First-principles data

TASK run on GaAlAsN (R3m) finished: D(E) averaged from about 0.2 eV below to about 0.2 eV above E_F = 0.061 states/eV per atom
HSE06 run on trigonal V2PdAsS4 (P-3m1, no. 164) finished: D(E) averaged from about 0.2 eV below to about 0.2 eV above E_F = 0.327 states/eV per atom
r2SCAN run on tetragonal CaRu2GeP (I4mm, no. 107) finished: D(E) averaged from about 0.2 eV below to about 0.2 eV above E_F = 0.482 states/eV per atom, directionally averaged bare plasma frequency = 3.946 eV, intraband plasma energy for polarisation parallel to the basal plane = 3.735 eV, Drude plasma energy ħω_p along the c axis = 4.338 eV, mean ρ_0 × λ over crystal directions = 14.85 10⁻¹⁶ Ω m², ab-plane ρ × λ = 17.09 10⁻¹⁶ Ω m²
PBEsol run on tetragonal YTiO (P4/nmm, no. 129) finished: D(E) averaged from about 0.2 eV below to about 0.2 eV above E_F = 0.918 states/eV per atom
HSE06+D3(BJ) run on trigonal Hf2TiSe3Te3 (P3m1, no. 156) finished: D(E) averaged from about 0.2 eV below to about 0.2 eV above E_F = 0.182 states/eV per atom, shear modulus (VRH average) = 31.15 GPa, Hill-averaged Young's modulus = 73.85 GPa, elastic tensor component C11 = 105.8 GPa, elastic tensor component C12 = 18.35 GPa, elastic tensor component C13 = 13.05 GPa
r2SCAN+SOC run on HfTaN (Cmmm), on the lattice of HfZrN finished: D(E) averaged from about 0.2 eV below to about 0.2 eV above E_F = 0.526 states/eV per atom
r2SCAN run on tetragonal PtAu2Zn3 (P4/mmm, no. 123), on the lattice of NiAu2Zn3 finished: D(E) averaged from about 0.2 eV below to about 0.2 eV above E_F = 0.294 states/eV per atom
BEEF-vdW run on tetragonal Hf2Ti2O (P4/mmm, no. 123), on the lattice of Hf2Zr2O finished: D(E) averaged from about 0.2 eV below to about 0.2 eV above E_F = 0.907 states/eV per atom
r2SCAN+rVV10 run on W2TiSiC4 (P3m1), +1% biaxial strain in the (0001) plane finished: D(E) averaged from about 0.2 eV below to about 0.2 eV above E_F = 0.471 states/eV per atom
r2SCAN run on rhombohedral PtNi (R-3m, no. 166), +1% biaxial strain in the (11-20) plane, other dimensions held finished: D(E) averaged from about 0.2 eV below to about 0.2 eV above E_F = 0.602 states/eV per atom, mean carrier speed at the Fermi energy = 5.516 10⁵ m/s, spin polarisation near the Fermi level = -39.63 %, highest spin moment of any atom = 1.005 μB, ΔE vs. the undeformed cell = 4.173 meV atom⁻¹, mean in-plane normal stress in the tension-positive convention = 4.829 GPa; vs experimental value: unstrained Ni0.5Pt0.5 (alloy, Fm-3m): ordered moment 0.28 μB (for Ni, magnetic diffuse neutron scattering)
r2SCAN run on orthorhombic Sr2Mg2PdPtSi4 (C222, no. 21), +2.25% biaxial strain in the (100) plane finished: D(E) averaged from about 0.2 eV below to about 0.2 eV above E_F = 0.308 states/eV per atom, ΔE vs. the undeformed cell = 10.32 meV atom⁻¹, mean in-plane normal stress in the tension-positive convention = 3.679 GPa
r2SCAN+SOC run on tetragonal Ti3In2Al (P4/mmm, no. 123), on the lattice of Sc3In2Al finished: D(E) averaged from about 0.2 eV below to about 0.2 eV above E_F = 0.926 states/eV per atom
LDA run on orthorhombic SrAgIn (Imm2, no. 44) finished: D(E) averaged from about 0.2 eV below to about 0.2 eV above E_F = 0.582 states/eV per atom
r2SCAN+SOC run on rhombohedral ZrNb4 (R-3m, no. 166) finished: D(E) averaged from about 0.2 eV below to about 0.2 eV above E_F = 1.418 states/eV per atom
BEEF-vdW run on tetragonal WNb2Mo5 (I4/mmm, no. 139) finished: D(E) averaged from about 0.2 eV below to about 0.2 eV above E_F = 0.507 states/eV per atom
PBEsol run on cubic ScNi5 (F-43m, no. 216), +1.6% biaxial strain in the (111) plane finished: D(E) averaged from about 0.2 eV below to about 0.2 eV above E_F = 1.481 states/eV per atom, ΔE vs. the undeformed cell = 6.336 meV atom⁻¹, mean in-plane normal stress in the tension-positive convention = 5.062 GPa
LDA (VWN) run on tetragonal CaZrCu2 (P4/mmm, no. 123), on the lattice of CaZrIr2 finished: D(E) averaged from about 0.2 eV below to about 0.2 eV above E_F = 0.877 states/eV per atom
PBEsol run on trigonal SrGa2H2 (P-3m1, no. 164) finished: D(E) averaged from about 0.2 eV below to about 0.2 eV above E_F = 0.048 states/eV per atom, shear modulus (VRH average) = 47.09 GPa, Hill-averaged Young's modulus = 107.9 GPa, elastic tensor component C11 = 142.1 GPa, elastic tensor component C12 = 27.71 GPa, elastic tensor component C13 = 19.33 GPa
vdW-DF-C09 run on orthorhombic In3GaP3Bi (Pmm2, no. 25) finished: D(E) averaged from about 0.2 eV below to about 0.2 eV above E_F = 0.047 states/eV per atom
OFR2 run on tetragonal Pt5AlP (P4/mmm, no. 123) finished: D(E) averaged from about 0.2 eV below to about 0.2 eV above E_F = 0.145 states/eV per atom
HISS run on orthorhombic V2GeSi3 (Amm2, no. 38), on the lattice of W2GeSi3 finished: D(E) averaged from about 0.2 eV below to about 0.2 eV above E_F = 0.331 states/eV per atom
PBEsol run on rhombohedral BaSrPdZn (R3m, no. 160), on the lattice of BaSrPdAl finished: D(E) averaged from about 0.2 eV below to about 0.2 eV above E_F = 0.697 states/eV per atom, directionally averaged bare plasma frequency = 2.632 eV, intraband plasma energy for polarisation parallel to the basal plane = 2.585 eV, Drude plasma energy ħω_p along the c axis = 2.725 eV, mean ρ_0 × λ over crystal directions = 35.88 10⁻¹⁶ Ω m², ab-plane ρ × λ = 37.43 10⁻¹⁶ Ω m²
rVV10 run on tetragonal SrCuZnGa2 (I-4m2, no. 119) finished: D(E) averaged from about 0.2 eV below to about 0.2 eV above E_F = 0.475 states/eV per atom
PBEsol run on cubic Mn2RuSn (F-43m, no. 216) (remark: doubtful: the cells may be in different spin or electronic states, so their differences needn't come from the stated change) finished: D(E) averaged from about 0.2 eV below to about 0.2 eV above E_F = 1.709 states/eV per atom, mean carrier speed at the Fermi energy = 1.359 10⁵ m/s, spin polarisation near the Fermi level = -10.09 %